Computed values

Calculations on TiMgSb2O8 (space group Cmm2, orthorhombic) with r²SCAN yield an atomic volume of 11.1 Å³ per atom.
With r²SCAN, we obtain for EuTa2WS6 (space group P-6) (temperature: 300) (remark: without scattering by spins) a r2SCAN-BTE phonon thermal conductivity at 300 K, maximised over all directions of 17.11 W/m·K, a directionally averaged lattice thermal conductivity κl at 300 K for a monoisotopic composition (Peierls–Boltzmann equation, r2SCAN) of 13.09 W/m·K, a lattice thermal conductivity along the a axis at 300 K from the Boltzmann transport equation with r2SCAN of 17.11 W/m·K, a phonon thermal conductivity along b at 300 K from r²SCAN Boltzmann transport calculations of 17.11 W/m·K and a lattice thermal conductivity κL in the c direction at 300 K from the phonon BTE with the r2SCAN functional of 4.09 W/m·K.
Calculations on ReMoS3Cl (space group P-1, triclinic) (temperature: 300) with Boltzmann equation in r2SCAN+rVV10 yield a mean κ_lat at T = 300 K obtained by solving the phonon Boltzmann equation with r2SCAN force constants of 25.40 W/m·K, a ⟨Γ/ω⟩ (phonon BTE, r2SCAN, 300 K) of 0.38 % and a fractional contribution of intermode tunnelling to κph at T = 300 K from the phonon Boltzmann equation in r2SCAN of 0.53 %.
With r²SCAN, we obtain for NaGa4F12 (space group Im-3) an atomic volume of 12.8 Å³ per atom.
With PBEsol, we obtain for HfNb5Mo6 (space group P-3m1) an atomic volume of 16.5 Å³ per atom.
With r2SCAN, of the electrons alone, at long wavelengths, we obtain for TaO2Br (tantalum dioxide bromide) (space group P4/mmm, tetragonal) a birefringence Δn of 0.138 and a refraction index of 2.079.
With HSEsol, we obtain for Al4Ga3TlI16 (space group P2, monoclinic) an atomic volume of 39.3 Å³ per atom.
With r²SCAN, we obtain for VNbNiO6 (space group C2/m, monoclinic) a bulk modulus of 150 GPa.
Calculations on Ag2ZnGa (space group Pmm2) with r2SCAN+rVV10 yield a mass per unit volume of 9.15 g/cm³, an E_hull (compound itself excluded from the hull) of 52 meV atom⁻¹, an atomisation energy per atom of 2.75 eV atom⁻¹ and an electronic DOS g(EF) of 0.25 per eV per atom.
Calculations on Nb3W2Mo4 (space group P-3m1) with r²SCAN yield a formation enthalpy of -0.10 eV atom⁻¹.
With SCAN, we obtain for KTaN2 (space group I-42d) a formation enthalpy of -1.10 eV atom⁻¹.
With r²SCAN, we obtain for KTaO3 (potassium tantalum oxide) (space group Pm-3m, cubic) (temperature: 300) a lattice thermal conductivity κL in the c direction at 300 K from the phonon BTE with the r2SCAN functional of 9.56 W/m·K. In the lab, KTaO3 (Pm-3m) shows a thermal conductivity of 13.1 W/(m K) (300 K).
Calculations on Ag2TiO3 (silver metatitanate) (space group P63cm, hexagonal) (temperature: 300) with HSE06 yield a HSE06 κph(300 K) along the crystallographic c axis from the Peierls–Boltzmann equation of 2.24 W/m·K.
Calculations on AgCuO2 (space group I41/a) with r2SCANh yield a formation enthalpy of -0.43 eV atom⁻¹.
Calculations on Ruddlesden–Popper Sr3Ti2O7 (space group I4/mmm) with r²SCAN yield a mass per unit volume of 5.05 g/cm³, an E_hull (compound itself excluded from the hull) of -2 meV atom⁻¹ and an atomisation energy per atom of 6.28 eV atom⁻¹.
Calculations on GaGd3O6 (space group Cmc21, orthorhombic) with r2SCAN, Reuss's bound at 300 K yield a r2SCAN Reuss-averaged bulk modulus at 300 K of 138.3 GPa.